Computed values

We ran HISS on a neutral Ge-on-Se antisite defect ($\mathrm{Ge_{Se}}$) (site 1 of 5) in Sn$_{3}$Ge$_{2}$Se$_{10}$ (P$\bar{3}$m1) (45-site supercell) and found that its density of states within about 0.4 eV of the Fermi level is 0.283 states/eV per atom.
When Hf replacing Zr ($\mathrm{Hf_{Zr}}$) in ScZr$_{2}$Al (P4/mmm) (Hf doping level: 25%) is calculated with rev-vdW-DF2, the density of states within about 0.4 eV of the Fermi level is 0.956 states/eV per atom.
When Pt replacing Y ($\mathrm{Pt_{Y}}$) in CrB-type yttrium monosilicide (Pt doping level: 6.25%) is calculated with v2-sregTM, the density of states within about 0.4 eV of the Fermi level is 0.525 states/eV per atom.
When VRh$_{6}$Ga (P4/mmm) is calculated with r2SCAN+SOC, the density of states within about 0.4 eV of the Fermi level is 0.830 states/eV per atom.
We ran HSE06 hybrid DFT on W replacing Mo ($\mathrm{W_{Mo}}$) (site 2 of 4) in VMo$_{7}$ (P4/mmm) (site fraction 1/28) and found that its density of states within about 0.4 eV of the Fermi level is 0.403 states/eV per atom.
When a neutral Zn vacancy ($\mathrm{V_{Zn}}$) in Hf$_{2}$Fe$_{2}$Zn (P4/mbm) (30-site supercell) is calculated with N12, the density of states within about 0.4 eV of the Fermi level is 1.100 states/eV per atom, the spin polarisation near the Fermi level is -17.41 %, the net spin moment of the cell is 11.4 μB and the largest spin moment on one atom is 1.280 μB.
When neutral interstitial Hf ($\mathrm{Hf_{i}}$) in Hf$_{2}$ZnC (P2$_{1}$/m) (32-site supercell) is calculated with DFT (PBEsol), the density of states within about 0.4 eV of the Fermi level is 0.391 states/eV per atom.
When TaBi6O12 (R-3) is calculated with WC (remark: doubtful: a reported test of magnetic order or of stability may not show what is said of it), the density of states within about 0.4 eV of the Fermi level is 0.416 states/eV per atom.
We ran HSE06 hybrid DFT on Sc$_{2}$Rh$_{4}$Ag$_{2}$B (I4/mmm) and found that its density of states within about 0.4 eV of the Fermi level is 0.219 states/eV per atom, its shear modulus (Hill average) is 62.87 GPa, its Young's modulus (Hill average) is 167.5 GPa, its elastic constant C11 is 272.5 GPa, its elastic constant C12 is 73.34 GPa and its elastic constant C13 is 141.1 GPa.
We ran r2SCAN meta-GGA on Mo$_{2}$RhPt (Pmm2) and found that its density of states within about 0.4 eV of the Fermi level is 0.600 states/eV per atom.
When Ta$_{4}$AlGe (I422) is calculated with DFT (PBEsol), the density of states within about 0.4 eV of the Fermi level is 0.618 states/eV per atom.
We ran HSE06+D3(BJ) on 2H-TaS2 (P63/mmc) and found that its density of states within about 0.4 eV of the Fermi level is 0.526 states/eV per atom.
When HfTi$_{3}$Pt$_{18}$In$_{2}$ (I4mm) is calculated with OFR2, the density of states within about 0.4 eV of the Fermi level is 0.413 states/eV per atom.
When Si replacing As ($\mathrm{Si_{As}}$) in MoAs (molybdenum monoarsenide) (P3m1) (site fraction 1/18) is calculated with DFT (PBEsol), the density of states within about 0.4 eV of the Fermi level is 0.475 states/eV per atom.
We ran DFT (PBEsol) on MnCoGe (P6$_{3}$/mmc) and found that its density of states within about 0.4 eV of the Fermi level is 0.789 states/eV per atom, its spin polarisation near the Fermi level is -11.47 % and its largest spin moment on one atom is 2.487 μB. Measurements on it find an ordered moment of 2.4 μB (hexagonal Ni2In-type, for Mn, NMR).
When neutral B in an interstitial position ($\mathrm{B_{i}}$) in HfRhAs (Pnma) (24-site supercell) is calculated with AM05, the density of states within about 0.4 eV of the Fermi level is 0.382 states/eV per atom.
We ran r2SCAN meta-GGA on Ir2RhGa4 (I4/mmm) and found that its density of states within about 0.4 eV of the Fermi level is 0.399 states/eV per atom.
We ran HSE06 hybrid DFT on a neutral C vacancy ($\mathrm{Vac_{C}}$) (next to 3 Hf and 3 Ta) in Hf$_{2}$Ta$_{3}$VC$_{6}$ (C2/m) (36-site supercell) and found that its density of states within about 0.4 eV of the Fermi level is 0.234 states/eV per atom.
When Pd$_{3}$S$_{8}$ (R$\bar{3}$) is calculated with DFT (PBEsol), the density of states within about 0.4 eV of the Fermi level is 0.483 states/eV per atom.
When a neutral Ag vacancy ($\mathrm{V_{Ag}}$) (site 8 of 8) in AuAg$_{12}$In$_{2}$Sn (P4mm) (32-site supercell) is calculated with DFT (PBEsol), the density of states within about 0.4 eV of the Fermi level is 0.307 states/eV per atom.
We ran AM05+U+SOC on La substituting for Y (next to 2 As and 4 Se) in Y4AsSe3 (Pm-3m) (1 in 16) and found that its density of states within about 0.4 eV of the Fermi level is 0.443 states/eV per atom.
We ran TPSS on a neutral Sc-on-Sn antisite defect ($\mathrm{Sc_{Sn}}$) in MgSc$_{2}$Sn$_{2}$ (P4/mbm) (30-site supercell) and found that its density of states within about 0.4 eV of the Fermi level is 0.667 states/eV per atom.
When La replacing Sc ($\mathrm{La_{Sc}}$) in Sc$_{2}$TiSnN (P4/mmm) (site fraction 1/12) is calculated with DFT (PBEsol), the density of states within about 0.4 eV of the Fermi level is 0.813 states/eV per atom.
When a neutral H interstitial in Ba2CuTeO6 (I4/mmm) (30-atom cell) is calculated with DFT (PBEsol), the density of states within about 0.4 eV of the Fermi level is 0.165 states/eV per atom, the spin polarisation near the Fermi level is -59.63 %, the net spin moment of the cell is 1.968 μB and the largest spin moment on one atom is 0.480 μB.